{"compound": "GeZrN2", "space_group": "P-6m2, hexagonal", "method": "PBE", "average volume per atom [Å³/atom]": 13}
{"compound": "Li4Nb3Mn3Te2O16", "space_group": "Cm", "system": "+2.4% uniaxial strain along [010]", "method": "HSE06", "remark": "not the ground state", "net magnetic moment μ [μB/atom]": 0.5}
{"compound": "B3P2As", "space_group": "P3m1, trigonal", "method": "PBEsol+D3(BJ)", "formation energy per atom [eV per atom]": -0.3}
{"compound": "Y2CoAg", "space_group": "P4/mmm, tetragonal", "method": "PET-OMat-S (machine-learned potential)", "remark": "without LO-TO splitting", "top zone-centre optical mode [cm^-1]": 174}
{"compound": "W2C (ditungsten carbide)", "space_group": "Pnnm, orthorhombic", "method": "PET-OMAD-S (machine-learned potential)", "average volume per atom [Å³/atom]": 12}
{"compound": "Au (gold)", "space_group": "I4/mmm, tetragonal", "method": "PBEsol", "average volume per atom [Å³/atom]": 17, "measured": "Au (Fm-3m): volume 16.88 Å³/atom (293 K, diffraction)"}
{"compound": "ZnSe", "space_group": "P63mc", "system": "on the lattice of ZnS", "method": "r2SCAN", "remark": "without LO-TO splitting", "top zone-centre optical mode [cm^-1]": 279, "measured": "unstrained ZnSe (zincblende, F-43m): highest zone-centre phonon 207 cm⁻¹ (Raman scattering)"}
{"compound": "HfN", "space_group": "P63/mmc", "system": "at 5 GPa, started as NiAs type", "method": "PET-MAD-S 1.6 (machine-learned potential)", "H − H(P63/mmc) [meV/atom]": 367.9}
{"compound": "cubic indium nitride", "method": "PBE", "K0 [GPa]": 121, "measured": "InN (wurtzite, P63mc): bulk modulus 139 GPa (X-ray)"}
{"compound": "Sn2Pb3Si3", "space_group": "Pm", "method": "PET-OMat-S (machine-learned potential)", "remark": "doubtful: it relaxed to a cell whose proportions differ from the given one's by over 8%", "K0 [GPa]": 38}
{"compound": "InGaAl2N4", "space_group": "P-42m", "method": "PBEsol", "lowest optical phonon frequency at Γ (imaginary shown as negative) [cm^-1]": 150.4}
{"compound": "MoSSe", "space_group": "Cm, monoclinic", "system": "(100)-plane biaxial strain: -1.2%", "method": "PBE+D3(BJ)", "harmonic mean of the directional hole effective masses [m₀]": 0.897, "E(ε) − E(0) [meV/atom]": 4.498, "mean in-plane stress σ∥ (positive = tensile) [GPa]": -3.125}